Computed values

When Ag2Cu2O3 (I41/amd) (at 6 GPa) is calculated with r²SCAN, the spin polarisation near the Fermi level is 10.24 %.
When CoGeLaN (P4/nmm) is calculated with PET-OMat-S (machine-learned potential), the bulk modulus is 128 GPa.
We ran RPA@r²SCAN on AlFeHfRh (F$\bar{4}$3m) and found that its energy of formation is -0.72 eV/atom.
When Au2Si (Fm-3m) is calculated with WC, the density of states within about 0.2 eV of the Fermi level is 0.367 states/eV per atom and the mean Fermi velocity is 11.43 10⁵ m/s.
We ran PET-MAD-S 1.6 (machine-learned potential) on Cu$_5$Sc (F$\bar{4}$3m) and found that its longitudinal speed of sound in a polycrystal is 4.928 km/s, its transverse speed of sound in a polycrystal is 2.656 km/s and its elastic Debye temperature is 374.3 K.
We ran r²SCAN+rVV10 on MoReS$_4$ (P$\bar{3}$m1) and found that its density of states within about 0.4 eV of the Fermi level is 0.522 states/eV per atom.
When copper thiochromite (Fd$\bar{3}$m) (relaxed from I41/amd) is calculated with PBEsol, the net moment is 0.72 μB/atom. Experimentally, it has a saturation moment per atom of 0.7143 μB (thiospinel).
When C$_{10}$H$_7$I$_2$NO$_3$S (P$\bar{1}$) is calculated with rVV10, the hole mass (harmonic mean over directions) is 4.419 m_e.
We ran PET-OMat-S (machine-learned potential) on IrNi$_2$PtW$_2$ (P4mm) (remark: without LO-TO splitting) and found that its top optical phonon is 244 cm-1.
We ran r²SCAN on ordered Ba$_{0.5}$Sr$_{0.5}$HgSb (P$\bar{3}$m1) (external pressure of 6 GPa) and found that its lattice constant a is 5.063 Å, its lattice constant c is 7.602 Å, its density is 8.557 g/cm³, its mean distance to the nearest neighbour is 3.097 Å, its shortest distance from Hg to its first shell of neighbours is 2.956 Å and its longest distance from Hg to its first shell of neighbours is 3.316 Å.
When a 2D sheet of titanium trichloride is calculated with PBEsol, the net moment is 0.25 μB/atom.
When CuPt$_4$Zn$_3$ (I4/mmm) (-1.5% (110) biaxial strain) is calculated with PBEsol, the volume is 13.6 Å³/atom.
When 4H-silver (under uniaxial strain of -3% in the [0001] direction) is calculated with AM05, the density of states within about 0.2 eV of the Fermi level is 0.279 states/eV per atom and the mean Fermi velocity is 13.39 10⁵ m/s.
We ran PBEsol on S$_2$Se$_2$Sn$_7$Te$_3$ (C2/m) (under uniaxial strain of +1.5% in the [100] direction) and found that its longest distance from Sn to its first shell of neighbours is 3.234 Å and its mean transverse strain is -0.244 %.
When BaSn (P4/mmm) is calculated with RPA@r²SCAN, the energy relative to the P63/mmc structure is -91.91 meV/atom.
We ran PBEsol on strontium lanthanum gallate (I4mm) and found that its static permittivity is 30.9. Experimentally, SrLaGaO4 (I4/mmm) has a static permittivity of 22 (300 K, at 10 GHz).
When Ag$_3$Co$_3$Mo$_2$ (Amm2) (under uniaxial strain of -1.5% in the [010] direction) is calculated with PET-OMat-S (machine-learned potential), the volume is 14.8 Å³/atom.
We ran GW (G0W0 from r²SCAN) on AgNCO (R3m) (on the lattice of NaNCO) and found that its computed smallest direct gap is 3.893 eV.
We ran LDA on As$_4$BiGaIn$_4$ (R3m) (remark: doubtful: it includes the strain energy of another functional's geometry) and found that its energy of formation is -0.15 eV/atom.
When AuS$_2$V (R$\bar{3}$m) (external pressure of 15 GPa) is calculated with SG4, the computed band gap is 0.00 eV.
We ran MS-B86bl on IrPt (Pm$\bar{3}$m) and found that its energy of formation is 0.43 eV/atom.
When Cr$_3$S$_4$ (R$\bar{3}$) (external pressure of 2 GPa) is calculated with r²SCAN, the volume is 15.7 Å³/atom. As measured, Cr3S4 (C2/m) at ambient pressure has a volume of 15.71 Å³/atom (diffraction).
When HfMoTe$_6$V (P3m1) is calculated with r²SCAN+rVV10, the volume is 27.1 Å³/atom.
When CoFeMn3Ge3 (P6_322) is calculated with PBEsol, the density of states within about 0.4 eV of the Fermi level is 0.910 states/eV per atom, the spin polarisation near the Fermi level is -47.40 % and the largest spin moment on one atom is 2.838 μB.
We ran rSCAN on ordered InAs$_{0.2}$Sb$_{0.8}$ (R$\bar{3}$m) (external pressure of 6 GPa) and found that its density of states within about 0.2 eV of the Fermi level is 0.549 states/eV per atom.
When BaBiSr (I4/mmm) is calculated with optB88-vdW (remark: doubtful: it includes the strain energy of another functional's geometry), the energy of formation is -0.84 eV/atom.
We ran HSE06 on BaSi2 (P4332) (+2.4% biaxial strain in the (001) plane) and found that its computed band gap is 0.31 eV. Measurements on unstrained BaSi2 (phase not stated) find a band gap of 1.3 eV (approximate value).
We ran LDA on Sr2TiNbO6 (C2/m) and found that its density of states within about 0.2 eV of the Fermi level is 0.207 states/eV per atom.
We ran r²SCAN on PtSiTi (P$\bar{6}$2m) and found that its bulk modulus is 203 GPa.
We ran PET-MAD-S 1.6 (machine-learned potential) on In3Al3N5Sb (P3m1) and found that its energy of formation is -0.64 eV/atom.
We ran HSE06 on ordered Hg$_{0.25}$Cd$_{0.75}$S$_{0.25}$Te$_{0.75}$ (R3m) and found that its computed band gap is 0.61 eV.
We ran r²SCAN-L on Ag$_3$GaSn$_4$Sr$_2$ (P$\bar{4}$m2) and found that its computed band gap is 0.00 eV.